| formula | space group | system | theory | remark | result | measured |
|---|---|---|---|---|---|---|
| ZnAl2B6 | No. 191 | - | DFT-r2SCAN | - | bulk modulus B 195 GPa | - |
| AlSbSe4 | No. 12 | - | rVV10 | - | ΔHf -0.34 eV/atom | - |
| As2TeSeBr2 | No. 1 | - | DFT (LDA) | - | me* 0.34 m₀ | - |
| K2ZrCl4Br2 | No. 87 | - | DD-r2SCANH | - | calculated lowest direct bandgap 6.282 eV | - |
| Co3Sn2 | No. 123 | - | optPBE-vdW | - | ΔHf 0.21 eV/atom | Co3Sn2 (NiAs type, P63/mmc): formation enthalpy -56.4 kJ/mol (298 K) |
| Sc4CSb2 | No. 139 | - | r2SCAN+SOC | - | volume per atom 20.9 Å3/atom | - |
| WRu | No. 221 | - | DFT-HSE06 | doubtful: the cell is unstable against strain in DFT | C11 199.0 GPa; C12 353.2 GPa; C44 120.8 GPa | - |
| Rb2YBiS4 | No. 10 | - | PET-OMAD-S (machine-learned potential) | - | Voigt–Reuss–Hill shear modulus 25.42 GPa; polycrystalline Young's modulus (Hill) 63.63 GPa; isotropic Poisson ratio (VRH) 0.252; aggregate compressional wave velocity VP 4.099 km/s; vt (polycrystal) 2.361 km/s; θD from elastic constants 259.6 K | - |
| Fe2WCSn | No. 123 | (001)-plane biaxial strain: +2%, cell clamped out of plane | HISS | - | total magnetic moment per atom 0.84 μB per atom | - |
| C4H5F3O3 | No. 2 | at 4.5 GPa | HSE06+D3 | - | volume per atom 8.1 Å3/atom | C4H5F3O3 (P-1) at ambient pressure: volume 9.98 Å³/atom (100 K, diffraction) |
| tungstia | No. 167 | - | DFT-PBEsol | - | volume per atom 13.8 Å3/atom | WO3 (P21/c): volume 13.24 Å³/atom (diffraction) |
| aluminium orthovanadate | No. 141 | - | N12-SX | - | strong-absorption onset (α = 10 μm⁻¹) 4.708 eV; R(589 nm) 13.00 %; optical constant n at 589 nm 2.128; optical extinction coefficient at a wavelength of 589 nm 0.000; optical constant n at 193 nm 2.231; optical extinction coefficient at a wavelength of 193 nm 0.869 | - |
| MnNiSn | F-43m | - | DFT-r2SCAN | - | ΔHf -0.22 eV/atom | - |
| Ti7Cr | No. 139 | - | DFT-PBEsol | - | ΔHf 0.10 eV/atom | - |
| Nb3Au2 | No. 139 | under uniaxial strain of -1.5% in the [001] direction | DFT-PBEsol | - | density of states N(E) averaged over approximately EF ± 0.2 eV 0.653 states/eV per atom; energy relative to the unstrained structure 2.543 meV atom⁻¹; uniaxial stress σ (positive in tension) -3.187 GPa | - |
| Co4CuSe8 | No. 216 | - | GAM | - | volume per atom 20.3 Å3/atom | - |